HSE06 run on BaO6Ta2 (P-31m), under biaxial strain of +0.8% in the (0001) plane finished: calculated band gap = 5.77 eV [experiment: unstrained BaO6Ta2 (orthorhombic): band gap 4.1 eV]
BEEF-vdW run on Be3Hg2SSe4 (R3m) finished: volume = 21.8 Å³ per atom
PET-OMAD-S (machine-learned potential) run on BeLiNaS2 (Ima2) finished: formation energy = -1.14 eV per atom
r2SCAN run on AlCV2 MAX phase (P6_3/mmc), +3% strain applied along the [1-100] axis finished: lattice constant a = 2.948 Å, lattice constant c = 13.01 Å, density = 4.860 g/cm³, mean distance to the nearest neighbour = 2.189 Å, shortest distance from C to its first shell of neighbours = 2.009 Å, longest distance from C to its first shell of neighbours = 2.038 Å [experiment: unstrained AlCV2 (P63/mmc): a = 2.916, c = 13.13 Å, density 4.81 g/cm³ (polycrystal)]
v2-sregTM run on NbS2Se3Sn3 (P3m1) finished: density of states within about 0.2 eV of the Fermi level = 0.340 states/eV per atom
PET-MAD-S 1.6 (machine-learned potential) run on CaGe3Mg (Pmn2_1) finished: formation energy = -0.25 eV per atom
rVV10 run on H2Mg2O3 (P-3m1), -1% strain applied along the [11-20] axis (remark: without LO-TO splitting) finished: highest zone-center phonon frequency = 3739 cm⁻¹
GFN1-xTB (tight binding) run on NbTiMoS6 (P3m1) (remark: doubtful: it relaxed to a cell whose proportions differ from the given one's by over 8%; without LO-TO splitting) finished: highest zone-center phonon frequency = 395 cm⁻¹
EAM (force field) run on CuPd2Pt (P4/mmm) (remark: without LO-TO splitting) finished: highest zone-center phonon frequency = 224 cm⁻¹
optB88-vdW run on Ge2Ru3 (P-3m1) finished: formation energy = 0.11 eV per atom
HSE06+D3(BJ) run on Hf2ZrS4Se2 (P3m1) finished: formation energy = -1.76 eV per atom
BEEF-vdW run on cubic HgTe (F-43m), under biaxial strain of -4.5% in the (001) plane finished: energy relative to the unstrained cell = 15.44 meV/atom, mean in-plane stress, positive in tension = -1.499 GPa
r2SCAN+rVV10 run on MnZnSe2 (P-4m2) finished: net magnetic moment = 0.00 μB per atom
LDA+SOC run on Ta2VMo3 (P4/mmm) finished: density of states within about 0.2 eV of the Fermi level = 0.668 states/eV per atom
Stillinger-Weber (force field) run on Cd4ZnSTe4 (R3m) finished: shear modulus (Hill average) = 22.51 GPa, Young's modulus (Hill average) = 58.39 GPa, elastic constant C11 = 82.04 GPa, elastic constant C12 = 33.63 GPa, elastic constant C13 = 29.83 GPa, elastic constant C33 = 81.49 GPa
PBEsol+SOC run on Gd2MnNi2 (Immm) finished: net magnetic moment = 2.29 μB per atom
WC run on B2NP (P3m1), under biaxial strain of +3% in the (11-20) plane, other dimensions fixed finished: calculated band gap = 0.26 eV
r2SCAN run on GaIn4N5 (R3m) finished: volume = 14.8 Å³ per atom
PBEsol run on F6RhZn (R-3), under biaxial strain of +2.4% in the (0001) plane, other dimensions fixed (remark: without LO-TO splitting) finished: highest zone-center phonon frequency = 595 cm⁻¹
LDA run on defect stannite Ga2Se4Zn (I-42m) finished: calculated smallest direct gap = 0.970 eV [experiment: band gap 2.32 eV (defective stannite, single crystal, 298 K, optical absorption)]
vdW-DF3-opt2 run on HgNi (Pm-3m) finished: volume = 15.0 Å³ per atom [experiment: HgNi (P4/mmm): volume 13.99 Å³/atom (diffraction)]
PBEsol+DMFT run on FeSe2Zn (P-4m2) (remark: not the ground state) finished: largest lasting moment of a d shell in the paramagnet = 3.094 μB, largest instantaneous moment of a d shell = 3.187 μB
r2SCAN run on Ag3InGa2O6 (C2/m) finished: volume = 12.8 Å³ per atom
SevenNet-l3i5 (machine-learned potential) run on Mg2RuGa3 (R-3m), -2% biaxial strain in the (0001) plane finished: lowest optical phonon at the zone centre (negative if imaginary) = 40.54 cm⁻¹
PBEsol run on GeHfO8Si2 (Cmm2) finished: volume = 9.3 Å³ per atom
LDA run on Au2SbSn (Pm) finished: calculated band gap = 0.00 eV
DD-PBE0 run on BaCdOSe (P6_3mc), under biaxial strain of -0.75% in the (0001) plane finished: calculated band gap = 2.97 eV
LDA run on Hf3NZn (Pm-3m) finished: density of states within about 0.2 eV of the Fermi level = 0.492 states/eV per atom
r2SCAN run on BiTe4Tl3 (I4/mmm) finished: formation energy = -0.25 eV per atom
LDA run on Ba4O8Sr2Zr (I4/mmm) finished: calculated band gap = 2.68 eV
PBEsol+SOC run on CoCu7 (Fm-3m) (remark: not the ground state) finished: calculated band gap = 0.00 eV
PBEsol run on Y2NiN2 (I4/mmm) (remark: without LO-TO splitting) finished: highest zone-center phonon frequency = 629 cm⁻¹